First-principles data

[DFT-PBEsol] TaCo2 (space group Fd-3m): volume = 12.2 Å³ per atom [observed: volume 12.59 Å³/atom (diffraction)]
[DFT-PBE] Na3As-type Na3Sb, pressure: 1.5 GPa: computed smallest direct gap = 0.619 eV [observed: Na3Sb (hexagonal, P63/mmc): band gap 1.1 eV (n-type photocathode)]